Simulation summary

As measured, ZnO (P63mc) has a refractive index of 2 (visible). As measured, ZnO (wurtzite, P63mc) has an electronic permittivity of 3.75. As measured, ZnO (zincite, P63mc) has a size of the birefringence of 0.016 (at 589 nm, natural crystal, 99.63% ZnO). At the hybrid DFT (HSE06) level, B1 ZnO shows an electronic contribution to the dielectric constant of 4.40, an index of refraction of 2.10, a birefringence of 0.000, a reflectivity below the band gap of 0.126 and an electronic polarisability of 2.46 Å³ per formula unit.
At the r2SCAN+U and HSE06 level, BaLa$_{2}$Cr$_{2}$TiO$_{9}$ in Cmmm, no. 65 shows an electronic contribution to the dielectric constant of 5.20, a lattice contribution to the static dielectric constant of 60.9, an index of refraction of 2.28, a birefringence of 0.026, a reflectivity below the band gap of 0.152 and an electronic polarisability of 25.1 Å³ per formula unit.
At the r2SCAN and r2SCAN+rVV10 level, SrAsS3 in P21/c shows an electronic contribution to the dielectric constant of 5.15, a lattice contribution to the static dielectric constant of 3.97, an index of refraction of 2.27, a birefringence of 0.051, a reflectivity below the band gap of 0.151 and an electronic polarisability of 17.3 Å³ per formula unit.
At the r2SCAN+U and HSE06 level, MnVSbO6 in Pbcn shows an electronic contribution to the dielectric constant of 4.99, a lattice contribution to the static dielectric constant of 9.30, an index of refraction of 2.23, a birefringence of 0.166, a reflectivity below the band gap of 0.146 and an electronic polarisability of 13.5 Å³ per formula unit.
Measurements on Co2SiO4 (beta (modified spinel), Imma) find a refractive index of 1.93 (at 589 nm, middle principal value). At the hybrid DFT (HSE06) level, Co2SiO4 in Fd-3m shows an electronic contribution to the dielectric constant of 3.79, an index of refraction of 1.95, a birefringence of 0.000, a reflectivity below the band gap of 0.103 and an electronic polarisability of 7.79 Å³ per formula unit.
According to PBEsol+U, Ba2CdReO6 in Fm-3m (remark: has imaginary modes) has an electronic contribution to the dielectric constant of 9.98, an index of refraction of 3.16, a birefringence of 0.000, a reflectivity below the band gap of 0.269, an electronic polarisability of 25.5 Å³ per formula unit and a highest polar longitudinal optical phonon frequency of 669 cm-1.
Experimentally, WS2 (R3m) has an electronic permittivity of 6.8 (3R, along c, from reflectance at 0.83 um, at liquid-nitrogen temperature). Experimentally, WS2 (P63/mmc) has a refractive index of 3.75 (at 1550 nm, in the basal plane, spectroscopic ellipsometry) and a size of the birefringence of 1.31 (roughly, optically negative, for light of 1,550 nm, by spectroscopic ellipsometry, on exfoliated multilayer flakes). According to r2SCAN and r2SCAN+rVV10, 3R-WS$_{2}$ has an electronic contribution to the dielectric constant of 10.7, a lattice contribution to the static dielectric constant of 0.02, an index of refraction of 3.27, a birefringence of 1.307, a reflectivity below the band gap of 0.283 and an electronic polarisability of 9.91 Å³ per formula unit.
According to hybrid DFT (HSE06), CaLaO$_{2}$(O$_{2}$) in Cm, no. 8 has an electronic contribution to the dielectric constant of 3.48, an index of refraction of 1.87, a birefringence of 0.116, a reflectivity below the band gap of 0.091 and an electronic polarisability of 9.98 Å³ per formula unit.
Experimentally, CaO2 (tetragonal, I4/mmm) has a refractive index of 1.895 (at 589 nm). According to DFT (r2SCAN), CaO$_{2}$ in Pna2$_{1}$, no. 33 has an electronic contribution to the dielectric constant of 3.21, a lattice contribution to the static dielectric constant of 5.55, an index of refraction of 1.79, a birefringence of 0.075, a reflectivity below the band gap of 0.080 and an electronic polarisability of 3.77 Å³ per formula unit.
At the hybrid DFT (HSE06) level, K$_{4}$PbO$_{4}$ in P$\bar{1}$, no. 2 shows an electronic contribution to the dielectric constant of 2.78, an index of refraction of 1.67, a birefringence of 0.036, a reflectivity below the band gap of 0.062 and an electronic polarisability of 16.6 Å³ per formula unit.
According to hybrid DFT (HSE06), Ca2Cr2O5 in Ima2 has an electronic contribution to the dielectric constant of 4.23, an index of refraction of 2.06, a birefringence of 0.220, a reflectivity below the band gap of 0.120 and an electronic polarisability of 13.6 Å³ per formula unit.
At the hybrid DFT (HSE06) level, YMoN3 in C2/c shows an electronic contribution to the dielectric constant of 6.70, an index of refraction of 2.59, a birefringence of 0.220, a reflectivity below the band gap of 0.196 and an electronic polarisability of 11.6 Å³ per formula unit.
According to hybrid DFT (HSE06), VS3O9 in Cc has an electronic contribution to the dielectric constant of 5.91, an index of refraction of 2.43, a birefringence of 1.714, a reflectivity below the band gap of 0.174 and an electronic polarisability of 26.6 Å³ per formula unit.
According to DFT (r2SCAN), Bi2CuSbO6 in P2_1/c, #14 has an electronic contribution to the dielectric constant of 6.13, an index of refraction of 2.48, a birefringence of 0.136, a reflectivity below the band gap of 0.180, an electronic polarisability of 20.6 Å³ per formula unit and a highest polar longitudinal optical phonon frequency of 645 cm-1.
At the hybrid DFT (HSE06) level, LaSi3N5 in P212121 shows an electronic contribution to the dielectric constant of 4.75, an index of refraction of 2.18, a birefringence of 0.016, a reflectivity below the band gap of 0.138 and an electronic polarisability of 14.2 Å³ per formula unit.
At the r2SCAN and r2SCAN+rVV10 level, TeSe$_{2}$ in C2, no. 5 shows an electronic contribution to the dielectric constant of 15.9, a lattice contribution to the static dielectric constant of 3.97, an index of refraction of 3.98, a birefringence of 0.991, a reflectivity below the band gap of 0.358 and an electronic polarisability of 17.2 Å³ per formula unit.
At the DFT (r2SCAN) level, Ba$_{2}$B$_{2}$O$_{5}$ in P2$_{1}$/c, no. 14 shows an electronic contribution to the dielectric constant of 2.85, a lattice contribution to the static dielectric constant of 5.95, an index of refraction of 1.69, a birefringence of 0.085, a reflectivity below the band gap of 0.066 and an electronic polarisability of 13.0 Å³ per formula unit.
According to r2SCAN and r2SCAN+rVV10, La$_{3}$InS$_{6}$ in Cmc2$_{1}$, no. 36 has an electronic contribution to the dielectric constant of 5.83, a lattice contribution to the static dielectric constant of 7.37, an index of refraction of 2.41, a birefringence of 0.079, a reflectivity below the band gap of 0.171 and an electronic polarisability of 39.3 Å³ per formula unit.
According to hybrid DFT (HSE06), RbLi2Ga2B3O9 in P2/c has an electronic contribution to the dielectric constant of 2.57, an index of refraction of 1.60, a birefringence of 0.098, a reflectivity below the band gap of 0.054 and an electronic polarisability of 16.3 Å³ per formula unit.
At the hybrid DFT (HSE06) level, Rb3FeO3 in C2/m shows an electronic contribution to the dielectric constant of 2.99, an index of refraction of 1.73, a birefringence of 0.131, a reflectivity below the band gap of 0.071 and an electronic polarisability of 13.5 Å³ per formula unit.
According to DFT (r2SCAN), Rb$_{2}$TeO$_{3}$ in C2/m, no. 12 (remark: has imaginary modes) has an electronic contribution to the dielectric constant of 2.67, an index of refraction of 1.63, a birefringence of 0.038, a reflectivity below the band gap of 0.058, an electronic polarisability of 12.0 Å³ per formula unit and a highest polar longitudinal optical phonon frequency of 779 cm-1.
At the hybrid DFT (HSE06) level, BaAuSeF in Cmme, no. 67 shows an electronic contribution to the dielectric constant of 5.05, an index of refraction of 2.25, a birefringence of 0.382, a reflectivity below the band gap of 0.147 and an electronic polarisability of 13.0 Å³ per formula unit.
At the hybrid DFT (HSE06) level, Cs2CoF6 in Fm-3m shows an electronic contribution to the dielectric constant of 2.21, an index of refraction of 1.49, a birefringence of 0.000, a reflectivity below the band gap of 0.038 and an electronic polarisability of 12.1 Å³ per formula unit.
According to r2SCAN and HSE06, MgMnS2 in R3m has an electronic contribution to the dielectric constant of 4.30, a lattice contribution to the static dielectric constant of 2.57, an index of refraction of 2.07, a birefringence of 0.025, a reflectivity below the band gap of 0.122 and an electronic polarisability of 11.1 Å³ per formula unit.